* Fe₆Ir₂GaGe₃ (space group P6̄m2): r²SCAN maximum local magnetic moment 2.89 Bohr magnetons, spontaneous magnetization 1.15 T, modulus of the electron spin polarization P(E_F) 38 %
* ScAs₃S₆ (space group P1̄): r²SCAN+rVV10 net magnetization 0.00 μB/atom
* Sc₄As₂S₃ (space group Cm): r²SCAN+rVV10 theoretical E_gap 0.00 eV
* BaCu2S2 (space group I41/amd): r²SCANh cell volume per atom 25.0 Å³/atom; vs expt.: BaCu2S2 (Pnma): volume = 19.67 Å³/atom (diffraction)
* Sc₂Co₃Si (space group P6₃/mmc): PBEsol cell volume per atom 13.1 Å³/atom; vs expt.: volume = 13.96 Å³/atom (diffraction)
* BaPbZr2O6 (space group Imm2): r²SCAN incompressibility 140 GPa
* B₂O₃ (space group P3₁21), no spin: r²SCAN+rVV10 incompressibility 13 GPa; vs expt.: B2O3 (amorphous, glass): bulk modulus = 14.2 GPa (ultrasonic)
* Ta₂SbO₇ (space group Pna2₁): r²SCAN+rVV10 net magnetization 0.00 μB/atom
* SrSnNbN₃ (space group P2/c): r²SCAN cell volume per atom 16.6 Å³/atom
* LiGaBr₄ (space group P2₁/c): r²SCAN+rVV10 cell volume per atom 27.9 Å³/atom
* CoSb₂Te₅ (space group P3̄): r²SCAN+rVV10 cell volume per atom 30.2 Å³/atom
* ordered In₀.₅Ga₀.₅Se (space group R3m): r²SCAN+rVV10 incompressibility 29 GPa
* CuAlSn2 (space group Imm2): r²SCAN density 5.46 g/cc, energy relative to the most stable decomposition products 258 meV atom⁻¹, cohesive energy E_c 3.36 eV atom⁻¹, density of states at the Fermi level 0.16 per eV per atom
* SrSnO₂ (space group Pbca): r²SCAN E_f -2.28 eV atom⁻¹
* CdGaBiSe (space group P6₃mc): r²SCAN+D4 density 6.50 g/cc, energy relative to the most stable decomposition products 24 meV atom⁻¹, density of states at the Fermi level 0.01 per eV per atom
* Y3SiH4 (space group P4/mmm), (101) surface: r²SCAN workfunction 2.99 eV
* CdMnO₃ (space group R3̄c): r²SCAN+U shear modulus μ 92 GPa, elastic modulus 241 GPa
* rutile NiF₂ (space group P4₂/mnm): r²SCAN+U density 4.81 g/cc, energy relative to the most stable decomposition products -665 meV atom⁻¹; vs expt.: density = 4.7 g/cm³ (tetragonal)
* Ta7B2 (space group Pmmm): r²SCAN E_f -0.39 eV atom⁻¹
* Ba₄H₇ (space group P6₃/mmc): r²SCAN (remark: the magnetic order is undecided) net magnetization 0.09 μB/atom
* Mn5Co2Al (space group Pmn21), (001) surface: r²SCAN surface energy per unit area 2.05 J/m^2
* Cu8O11 (space group Fdd2): r²SCAN (remark: the magnetic order is undecided) maximum local magnetic moment 0.27 Bohr magnetons, spontaneous magnetization 0.10 T, modulus of the electron spin polarization P(E_F) 53 %, energy change from FM to the most stable non-FM ordering 0.0 meV per magnetic atom
* Mg6Mo2O9 (space group P-31m): r²SCAN+U theoretical E_gap 4.32 eV
* Pt2GaSe5F (space group P-1): r²SCAN+rVV10 E_f -0.82 eV atom⁻¹